1. pyrite-type RuS2 in Pa-3: r2SCAN+D3(BJ) formation energy -0.81 eV atom⁻¹ [experimental value: formation enthalpy = -201 kJ/mol]
2. intermetallic Sc4Pt2PdNi in #166: r2SCAN formation energy -1.04 eV atom⁻¹
3. intermetallic AgIn5 in #140: SevenNet-l3i5 (machine-learned potential) formation energy -0.01 eV atom⁻¹
4. Na2CdGeS4 in #121: PBEsol formation energy -0.76 eV atom⁻¹
5. MgCdZn4O6 (magnesium cadmium zinc oxide) in #143: LAK (remark: doubtful: it includes the strain energy of another functional's geometry) formation energy -1.91 eV atom⁻¹
6. intermetallic YPdAl5 in #123: BLYP formation energy -0.58 eV atom⁻¹
7. K2UBr6 (potassium uranium bromide) in #225: PET-OMat-S (machine-learned potential) formation energy -1.69 eV atom⁻¹
8. MoPt2-type VPt2: r2SCAN formation energy -0.60 eV atom⁻¹ [experimental value: formation enthalpy = -111.6 kJ/mol (direct synthesis calorimetry at 1473 K)]
9. Pb2SnS3 in Amm2: PBEsol formation energy -0.52 eV atom⁻¹
10. Na4ZnP2 (sodium zinc phosphide) in #166: PBEsol formation energy -0.36 eV atom⁻¹
11. Fe2Si (iron silicide) in #164, FM ordering: LDA formation energy -0.53 eV atom⁻¹ [experimental value: Fe2Si (phase not stated): formation enthalpy = -77.9 kJ/mol, or -0.269 eV/atom]
12. MoMnIrGe (molybdenum manganese iridium germanide) in #216: r2SCAN (remark: doubtful) formation energy -0.25 eV atom⁻¹
13. CrTe3 (chromium telluride) in #11: HSE06 (remark: doubtful: it includes the strain energy of another functional's geometry) formation energy -0.09 eV atom⁻¹
14. intermetallic La6InPb2 in #189: PET-OMat-S (machine-learned potential) formation energy -0.44 eV atom⁻¹
15. CsBiSe2 (cesium bismuth selenide) in #160: PBEsol formation energy -0.78 eV atom⁻¹
16. SnSeTe in #24: RPA@r2SCAN formation energy -0.24 eV atom⁻¹
17. C10H8BrAs3O2 in #11: rVV10 formation energy 0.03 eV atom⁻¹
18. ReSn2S2Se4 in #156: SevenNet-l3i5 (machine-learned potential) (remark: doubtful: it includes the strain energy of another functional's geometry) formation energy -0.06 eV atom⁻¹
19. Ba4SiGe3N8 in P-4: PET-OMAD-S (machine-learned potential) formation energy -0.74 eV atom⁻¹
20. Co2FeSi in P42/mmc: optB88-vdW (remark: doubtful: it includes the strain energy of another functional's geometry) formation energy -0.23 eV atom⁻¹ [experimental value: Co2FeSi (Fm-3m): formation enthalpy = -154 kJ/mol (powder, 298 K, high-temperature direct synthesis calorimetry)]
21. InAlB2N4 in #121: RPA@r2SCAN formation energy -0.50 eV atom⁻¹
22. SnTiSe4 (tin titanium selenide) in #12: rev-vdW-DF2 formation energy -0.69 eV atom⁻¹
23. Ru5Ni2Si2Ge2 in P3m1: revTPSS (remark: doubtful: it includes the strain energy of another functional's geometry) formation energy -0.28 eV atom⁻¹
24. Ti2MnAu2CoAl2 in P-4m2: PBEsol (remark: doubtful) formation energy -0.38 eV atom⁻¹
25. BaTi2SnO6 in P4/mmm: LDA (remark: doubtful: it includes the strain energy of another functional's geometry) formation energy -3.14 eV atom⁻¹
26. intermetallic MgRuGa in #38: HSE06 formation energy -0.33 eV atom⁻¹
27. ordered Mo0.75W0.25S3 in #8: rev-vdW-DF2 formation energy -0.37 eV atom⁻¹
28. rock-salt HfN: MS2 formation energy -1.85 eV atom⁻¹ [experimental value: formation enthalpy = -368.84 kJ/mol (298 K)]
29. VPt3Se6Te2 in #156: SOGGA (remark: doubtful: it includes the strain energy of another functional's geometry) formation energy -0.41 eV atom⁻¹
30. intermetallic AgCu7 in #225: r2SCAN formation energy 0.07 eV atom⁻¹
31. Y2OS2 in #129: rev-vdW-DF2 (remark: doubtful: it includes the strain energy of another functional's geometry) formation energy -2.76 eV atom⁻¹
32. intermetallic AgAu2InBi2 in #115: WC formation energy 0.05 eV atom⁻¹